[PBEsol] NbWCoAl6 (space group P2): enthalpy of formation = -0.15 eV/atom
[HSE06] PtCuGaCd (space group F-43m) (remark: without LO-TO splitting): top zone-centre optical mode = 166 1/cm
[PBEsol] NaSbS2 (sodium metathioantimonite) (space group P4/mmm): enthalpy of formation = -0.62 eV/atom
[optPBE-vdW] ScMnGe (space group P4/nmm): magnetization M = 0.74 Bohr magnetons per atom
[MS2] paraelectric barium aluminum oxide, under uniaxial strain of +2.4% in the [0001] direction: strain energy per atom = 4.979 meV atom⁻¹, stress along the uniaxial loading direction (positive for tension) = 4.672 GPa
[MACE-MPA-0 (machine-learned potential)] Y2SiCrO8 (space group I-4): elastic modulus C44 = 53.37 GPa, polycrystalline Poisson's ratio ν (Hill average) = 0.323, longitudinal wave velocity of the polycrystalline aggregate = 6.944 km s⁻¹, transverse acoustic velocity v_T in polycrystalline form = 3.552 km s⁻¹, θ_D from the mean sound velocity = 520.9 K
[r2SCAN] Be2AsN3 (space group Cmc2_1): theoretical direct gap E_g,dir = 4.437 eV
[r2SCAN] In3NAs2 (space group Imm2): atomic volume = 23.4 Å^3/atom
[r2SCAN] La4PdPt3Si4 (space group C2), -1% biaxial strain in the (001) plane: cell length a = 5.985 Å, cell length b = 14.48 Å, c-axis length = 6.108 Å, calculated density = 8.530 g/cm^3, average nearest-neighbor distance ⟨d_NN⟩ = 2.679 Å, shortest La–neighbor distance in the first coordination shell = 3.159 Å
[WC] Mg2SnTe4 (space group I-42m) (remark: doubtful: the differences between the cells may be largely numerical noise or rounding): modulus of rigidity (Hill average) = 9.83 GPa, isotropic Young's modulus in the Voigt–Reuss–Hill (VRH) scheme = 26.04 GPa, elastic modulus C11 = 30.97 GPa, elastic modulus C12 = 16.96 GPa, elastic modulus C13 = 24.06 GPa, elastic modulus C33 = 37.82 GPa
[MACE-MPA-0 (machine-learned potential)] InTe (indium(II) telluride) (space group Fm-3m): longitudinal wave velocity of the polycrystalline aggregate = 2.942 km s⁻¹, transverse acoustic velocity v_T in polycrystalline form = 1.524 km s⁻¹, θ_D from the mean sound velocity = 161.3 K [measured: InTe (I4/mcm): Debye temperature = 169 K (single crystal, calorimetric, T^3 term of the specific heat)]
[PET-OMat-S (machine-learned potential)] Rh5CuGa4 (space group P4/mmm): modulus of rigidity (Hill average) = 71.38 GPa, isotropic Young's modulus in the Voigt–Reuss–Hill (VRH) scheme = 188.9 GPa, elastic modulus C11 = 260.7 GPa, elastic modulus C12 = 142.8 GPa, elastic modulus C13 = 133.0 GPa, elastic modulus C33 = 267.9 GPa
[r2SCAN+SOC] chalcopyrite zinc tin antimonide (remark: doubtful: it includes the strain energy of another functional's geometry): enthalpy of formation = -0.11 eV/atom
[GW (G0W0@PBEsol)] ScGeBiTe4, 2D form, biaxially strained in plane by +3%: theoretical E_gap = 1.18 eV
[r2SCAN] ZnNi5 (space group Cmmm): magnetization M = 0.42 Bohr magnetons per atom
[r2SCAN] Zr4NiPt3Ge4 (space group Pm), under uniaxial strain of +1.5% in the [010] direction: cell length a = 6.632 Å, cell length b = 4.016 Å, c-axis length = 7.591 Å, calculated density = 10.67 g/cm^3, average nearest-neighbor distance ⟨d_NN⟩ = 2.592 Å, shortest Pt–neighbor distance in the first coordination shell = 2.519 Å
[PET-OMAD-S (machine-learned potential)] AgTl5 (space group P4/mmm): lowest optical phonon frequency at Γ (imaginary shown as negative) = 20.47 1/cm
[HSE06] Y4FeZn3 (space group P4/mmm) (remark: doubtful: the cell isn't fully relaxed): enthalpy of formation = -0.28 eV/atom
[PBEsol] Hf2FeCu (space group P4/mmm): lowest optical phonon frequency at Γ (imaginary shown as negative) = 78.22 1/cm
[PBEsol] InGaAlAs3 (space group P3m1) (remark: without LO-TO splitting): top zone-centre optical mode = 354 1/cm
[r2SCAN+D3(BJ)] C10H24P2O4 (space group C2/m), pressurized to 2 GPa (remark: doubtful): c-axis length = 7.943 Å
[PBEsol] Hf5N4 (space group I4/m): enthalpy of formation = -1.80 eV/atom
[r2SCAN] ZrMnNi6 (space group P4/mmm): atomic volume = 12.0 Å^3/atom
[HSE06+D3(BJ)] C6H4ClAs3 (space group P-1): theoretical direct gap E_g,dir = 1.507 eV